Simulation summary

[DFT (PBE)] scandium indium nitride (Sc3InN4) [Cmmm]: hole eff. mass (directional harmonic avg.) = 0.440 mₑ
[PET-MAD-S 1.6+D3(BJ) (machine-learned potential)] Ga4SSeTe2 [P3m1], P3m1 chemical order, 12% hetero-pairs: ΔE relative to the P3m1 ordered structure (25% unlike pairs) = -0.391 meV atom⁻¹
[PBE+D4] In3AlGa2As6 [P31m]: E_form = -0.21 eV/atom
[HSE06@PBE] AlHO2 [Pmmn]: theoretical bandgap energy = 6.85 eV
[PET-MAD-S 1.6+D3(BJ) (machine-learned potential)] cadmium platinum chloride (CdPtCl6) [R-3m]: E_form = -0.91 eV/atom
[DFT (r2SCAN)] C5Si3Ti2 [R3m], uniaxial strain ∥ [1-100]: +0.8%: theoretical bandgap energy = 1.21 eV
[DFT (r2SCAN)] zinc-blende cadmium(II) sulfide, at a pressure of 4 GPa: CBM effective mass = 0.15 mₑ [measured: CdS (hexagonal, P63mc) at ambient pressure: electron mass = 0.21 m_e]
[HSE06@PBE] Sn2S3Se [P3m1], +1.5% biaxial strain in the (0001) plane: theoretical lowest direct band-gap energy E_dir = 1.655 eV
[DFT (PBE)] cesium monoxide [R-3m], applied [0001]–[1-100] shear of +3%: E_strain = 0.022 meV atom⁻¹, shearing stress = 0.006 GPa
[hybrid DFT (HSE06)] MoS2Te2V [P3m1]: theoretical bandgap energy = 0.00 eV
[DFT (PBE)] Ge4Ni7PdSi4 [Pm], (001)-plane biaxial strain: +2.25%, cell clamped out of plane: N(E) within ~0.4 eV of EF = 0.347 states/eV per atom, E_strain = 12.31 meV atom⁻¹, ⟨σ∥⟩ (tension positive) = 6.130 GPa
[DFT (LDA)] gallium aluminum phosphide (GaAlP2) [R3m], (0001)-plane biaxial strain: +3.6%, cell clamped out of plane: E_strain = 33.05 meV atom⁻¹, ⟨σ∥⟩ (tension positive) = 6.836 GPa
[hybrid DFT (HSE06)] tungsten molybdenum oxide (WMoO6), 2D form, biaxial strain ε∥ = +2% (remark: doubtful): EA = 7.07 eV
[DFT (PBE)] hafnium zirconium titanium oxide (HfZr2TiO8) [Cmmm], ε_biax = -2% in the (001) plane: E_strain = 11.15 meV atom⁻¹, ⟨σ∥⟩ (tension positive) = -7.091 GPa
[DFT (PBEsol)] zirconium molybdenum chromium nitride (Zr2Mo5CrN8) [P2/m], ε_biax = +3.6% in the (001) plane: N(E) within ~0.4 eV of EF = 0.486 states/eV per atom, spin polarization near EF = -0.20 %, ⟨σ∥⟩ (tension positive) = 17.73 GPa
[HSE06@PBE] bismuth(III) iodide, 2D form: theoretical bandgap energy = 3.30 eV
[PET-OMat-S (machine-learned potential)] AlCu [P4/mmm] (remark: without LO-TO splitting): highest phonon wavenumber at q = 0 (without LO–TO splitting) = 256 cm-1
[DFT (r2SCAN)] A-lanthanum(III) oxide, ε_biax = -1.5% in the (0001) plane (remark: without LO-TO splitting): highest phonon wavenumber at q = 0 (without LO–TO splitting) = 444 cm-1 [measured: unstrained La2O3 (P-3m1): highest zone-centre phonon = 408 cm⁻¹ (single crystal, Raman spectroscopy)]
[r²SCAN+D3(BJ)] In2SeTe [R3m] (remark: doubtful: it includes the strain energy of another functional's geometry): E_form = -0.53 eV/atom
[MEAM (force field)] Mn-Fe-Ni compound Mn3FeNi12 [P4/mmm], ε_biax = +4.5% in the (001) plane: atomic volume = 11.7 Å³/atom
[MACE-MPA-0 (machine-learned potential)] cassiterite (tin(IV) oxide): Voigt–Reuss–Hill shear modulus = 84.54 GPa, isotropic Young's modulus in the Voigt–Reuss–Hill (VRH) scheme = 218.2 GPa, elastic constant C11 = 218.8 GPa, elastic constant C12 = 139.3 GPa, elastic constant C13 = 130.1 GPa, elastic constant C33 = 355.1 GPa [measured: shear modulus = 98 GPa (polycrystal, 293 K), Young's modulus = 263 GPa (298 K), C11 = 261.7 GPa (single crystal), C12 = 177.2 GPa (single crystal), C13 = 155.5 GPa (single crystal), C33 = 449 GPa (single crystal, ultrasonic pulse superposition)]
[WC] CuAlC2O6 [R-3], -1.5% biaxial strain in the (0001) plane: atomic volume = 8.9 Å³/atom
[LAK] lead zirconate titanate 50/50 [Pmm2] (remark: doubtful): hole eff. mass (directional harmonic avg.) = 0.609 mₑ
[GFN1-xTB (tight binding)] NbWMo2S8 [Pmm2], -3% uniaxial strain along [010]: atomic volume = 16.7 Å³/atom
[HSE06@PBE] Al2AsP [P3m1], applied [1-100]–[0001] shear of +1.2%: theoretical bandgap energy = 2.39 eV
[DFT (PBEsol)] In2PbGeI2, sheet: N(E) within ~0.2 eV of EF = 0.510 states/eV per atom
[PBEsol+D3] NaCl-type silver monochloride, uniaxial strain ∥ [110]: +0.75% (remark: doubtful): hole eff. mass (directional harmonic avg.) = 0.603 mₑ
[RPBE] Cu-In compound CuIn4 [I4/mmm], uniaxial strain ∥ [100]: +3%: N(E) within ~0.2 eV of EF = 0.389 states/eV per atom
[DFT (r2SCAN)] inverse Heusler Mn2NiSi [F-43m] (remark: not the ground state): magnetic moment per atom = 1.73 μB per atom
[DFT (PBE)] CFKO3Sr [P-6m2], (11-20)-plane biaxial strain: +3%, cell clamped out of plane (remark: without LO-TO splitting): highest phonon wavenumber at q = 0 (without LO–TO splitting) = 1394 cm-1
[MACE-MPA-0 (machine-learned potential)] indium gallium aluminum nitride (In3GaAl2N6) [Cm]: E_form = -0.50 eV/atom
[MACE-MPA-0 (machine-learned potential)] barium calcium oxide (BaCaO2) [P-6m2]: bulk modulus B = 80 GPa